Simulation summary

Task: estimate the DFT-PBE result for a (112̄0)-oriented Hg₂PBr surface (R3m) (8.7 Å film).
Answer: E_vac − E_VBM 5.43 eV

Q: What does DFT-r2SCAN give for a (110) film of BAs (about 14 Å thick)?
A: The E_vac − E_VBM is 5.27 eV.

Q: What does DFT-PBEsol give for a (0001)-oriented alpha-quartz-type beryllium fluoride surface (5.2 Å film)?
A: The E_vac − E_VBM is 9.55 eV.

Q: What does DFT-PBE give for a (112̄0)-oriented PbSiGe₂ surface (P3m1) (8.3 Å film)?
A: The E_vac − E_VBM is 4.49 eV.

Q: What does DFT-r2SCAN give for a (112̄0)-oriented ordered Hg₀.₅Zn₀.₅Se₀.₅Te₀.₅ surface (R3m) (8.6 Å film)?
A: The E_vac − E_VBM is 5.57 eV.

Q: What does PW91 give for a (010)-oriented MgBe₃O₄ surface (Cm) (7.1 Å film)?
A: The E_vac − E_VBM is 5.84 eV.

Q: What does DFT-PBE give for a (112̄0)-oriented Pb₂CGe surface (R3m) (4.1 Å film)?
A: The E_vac − E_VBM is 4.40 eV.

Q: What does DFT-PBE give for a (0001)-oriented ilmenite-type MnNiO₃ surface (13.7 Å film) (remark: not the ground state; doubtful)?
A: The E_vac − E_VBM is 5.05 eV.

Q: What does HSE06@PBE give for a two-dimensional crystal of PbGeS₃ (P2₁/c) (2 layers)?
A: The E_vac − E_VBM is 6.42 eV.

Task: estimate the DFT (LDA) result for a (112̄0)-oriented ordered Mg₀.₅Zn₀.₅O surface (P3m1) (8.2 Å film).
Answer: E_vac − E_VBM 5.99 eV

Q: What does r2SCAN+D3(BJ) give for a two-dimensional crystal of ordered Cd₀.₅Zn₀.₅Cl₂ (C2/m) (3 layers)?
A: The E_vac − E_VBM is 8.18 eV.

Q: What does DFT-PBE give for a (112̄0)-oriented KSrCO₃F surface (P6̄m2) (13.1 Å film)?
A: The E_vac − E_VBM is 5.40 eV.

Task: estimate the DFT-PBE result for a (001) thin film of titanium dioxide (about 9 Å thick, with S for the outermost O).
Answer: E_vac − E_VBM 6.00 eV

Q: What does DFT-PBEsol give for a (112̄0)-oriented Sn₂GeSeTe₂ surface (P3m1) (6.4 Å film)?
A: The E_vac − E_VBM is 4.55 eV.

Q: What does DFT-PBEsol give for a (110)-oriented chalcopyrite silver gallium telluride surface (8.9 Å film)?
A: The E_vac − E_VBM is 5.17 eV.

Task: estimate the HSE06@PBE result for the (0001) surface of akimotoite (magnesium metasilicate) (R3̄) (4.6 Å film).
Answer: E_vac − E_VBM 5.88 eV

Task: estimate the WC result for the (100) surface of HfTiO4 (C2/m) (5.1 Å film).
Answer: E_vac − E_VBM 5.69 eV

Q: What does DFT-PBE give for a two-dimensional crystal of ZrSSe (P3̄m1) (1 layer) (remark: doubtful)?
A: The E_vac − E_VBM is 6.47 eV.

Task: estimate the rev-vdW-DF2 result for a two-dimensional crystal of ordered WS₁.₅Se₀.₅ (P2/m) (1 layer) (remark: doubtful).
Answer: E_vac − E_VBM 5.94 eV

Q: What does WC give for a (100)-oriented Na₃LiAgCl₃Br₂ surface (Imm2) (7.9 Å film)?
A: The E_vac − E_VBM is 5.30 eV.

Task: estimate the r2SCAN+D3(BJ) result for a two-dimensional crystal of BiSbSe₃ (R3m) (3 layers) (remark: doubtful).
Answer: E_vac − E_VBM 5.50 eV

Q: What does HSE06@PBE give for a two-dimensional crystal of ordered GeS₀.₅Se₀.₅ (Pmc2₁) (2 layers) (remark: doubtful)?
A: The E_vac − E_VBM is 4.87 eV.
Measurements on GeS0.5Se0.5 (alloy, Pnma) find an ionisation energy of 5.6 eV (XPS).

Task: estimate the DFT-PBEsol result for a (100)-oriented monoclinic zirconia surface (P2₁/c) (5.1 Å film).
Answer: E_vac − E_VBM 7.36 eV

Q: What does DFT (LDA) give for the (001) surface of galena (PbS) (Fm-3m) (14.8 Å film)?
A: The E_vac − E_VBM is 4.60 eV.
In the lab, PbS (Fm-3m) shows an ionisation energy of 5 eV (photoemission threshold).